When Nb$_{7}$W (space group I4/mmm) is calculated with PBEsol+DMFT, the largest lasting moment of a d shell in the paramagnet is 0.136 μB, the largest instantaneous moment of a d shell is 1.738 μB and the mass enhancement of the quasiparticles is 1.097.

We ran SevenNet-l3i5 (machine-learned potential) on MgY$_{2}$SiSe$_{6}$ (space group R$\bar{3}$) and found that its volume is 25.1 Å³/atom.

We ran r²SCAN on CsInBiH (space group P3m1) (+2% biaxial strain in the (0001) plane) and found that its onset of strong absorption (10 per μm) is 1.471 eV, its reflectance at 589 nm is 32.01 %, its refractive index at 589 nm is 3.356, its extinction coefficient at 589 nm is 0.877, its refractive index at 193 nm is 0.817 and its extinction coefficient at 193 nm is 1.670.

When Ag$_{3}$LaGa$_{2}$O$_{6}$ (space group C2/m) (+2% uniaxial strain along [100]) is calculated with PET-OMat-S (machine-learned potential), the volume is 14.7 Å³/atom.

When C$_{12}$H$_{14}$MnN$_{4}$O$_{14}$ (space group P$\bar{1}$) (at 1 GPa) is calculated with rVV10, the net magnetic moment is 0.07 μB/atom.

When Cd$_{5}$Hg$_{2}$Te$_{7}$ (space group R3m) (+3% biaxial strain in the (0001) plane) is calculated with GGA-PBEsol, the energy relative to the unstrained cell is 12.94 meV/atom and the mean in-plane stress, positive in tension is 2.037 GPa.

We ran GGA-PBEsol on BaV$_{3}$O$_{8}$ (space group C2/m) (+2% biaxial strain in the (001) plane) (remark: doubtful: the average over energy may be far from the value at the Fermi level itself, and can even change the other way) and found that its density of states within about 0.4 eV of the Fermi level is 0.305 states/eV per atom.

When β-nickel monoaluminide is calculated with EAM (force field) (remark: without LO-TO splitting), the highest zone-center phonon frequency is 274 cm-1.

When InGa5AsSb5 (space group P3m1) is calculated with SevenNet-l3i5 (machine-learned potential), the shear modulus (Hill average) is 17.72 GPa, the Young's modulus (Hill average) is 44.17 GPa, the elastic constant C11 is 54.62 GPa, the elastic constant C12 is 17.08 GPa, the elastic constant C13 is 14.72 GPa and the elastic constant C33 is 59.20 GPa.

When ScInGa$_{2}$S$_{6}$ (space group Imm2) is calculated with GGA-PBEsol (remark: without LO-TO splitting), the highest zone-center phonon frequency is 427 cm-1.

We ran N12-SX on Al$_{3}$B$_{5}$N$_{5}$As$_{3}$ (space group P3m1) and found that its calculated band gap is 0.00 eV.

We ran GGA-PBEsol on BaSrCa2As2O (space group I4mm) and found that its mean electron effective mass is 0.19 m_e.

When Sc$_{3}$Co$_{4}$Cu (space group R$\bar{3}$m) is calculated with SevenNet-0 (machine-learned potential), the shear modulus (Hill average) is 43.06 GPa, the Young's modulus (Hill average) is 119.1 GPa, the elastic constant C11 is 237.4 GPa, the elastic constant C12 is 150.9 GPa, the elastic constant C13 is 133.8 GPa and the elastic constant C33 is 217.6 GPa.

When RbCuCrTe$_{2}$ (space group I$\bar{4}$m2) is calculated with GGA-PBEsol, the volume is 27.1 Å³/atom.

We ran PET-MAD-S 1.6 (machine-learned potential) on Cs$_{3}$H$_{2}$F (space group Immm) and found that its volume is 30.1 Å³/atom.

We ran GGA-PBEsol on α-tin (space group Fd$\bar{3}$m) and found that its bulk modulus is 42 GPa. When it is measured, the bulk modulus is 43 GPa (diamond cubic (alpha)).

When C$_{10}$H$_{10}$Br$_{6}$IN$_{2}$P (space group C2/m) is calculated with r2SCAN+D3(BJ), the mean electron effective mass is 0.79 m_e.

We ran PET-MAD-S 1.6 (machine-learned potential) on Zn$_{3}$Mg$_{3}$Se$_{5}$Te (space group C2/m) and found that its volume is 20.8 Å³/atom.

When RuCuAl4 (space group C2/m) (-1.5% uniaxial strain along [100]) is calculated with r²SCAN, the longest distance from Cu to its first shell of neighbours is 3.188 Å and the mean transverse strain is 0.565 %.

When Y$_{4}$Ga$_{5}$Ge (space group C2/m) is calculated with PET-MAD-S 1.6 (machine-learned potential), the bulk modulus is 67 GPa.

We ran PET-OMat-S (machine-learned potential) on Sn$_{4}$GeSSe$_{9}$ (space group Cm) (remark: doubtful: it includes the strain energy of another functional's geometry) and found that its formation energy is -0.28 eV/atom.

When Cs$_{3}$GaF$_{6}$ (space group I4/mmm) is calculated with SevenNet-l3i5+D3(BJ) (machine-learned potential), the formation energy is -2.84 eV/atom.

When Ir$_{2}$Rh$_{4}$Al$_{3}$Cd$_{3}$ (space group Pmmm) is calculated with GGA-PBEsol, the volume is 14.6 Å³/atom.

When Gd4SnPTe2 (space group Imma) (C2/m order with 62% unlike pairs) is calculated with PET-OMat-S (machine-learned potential), the formation energy is -1.27 eV/atom.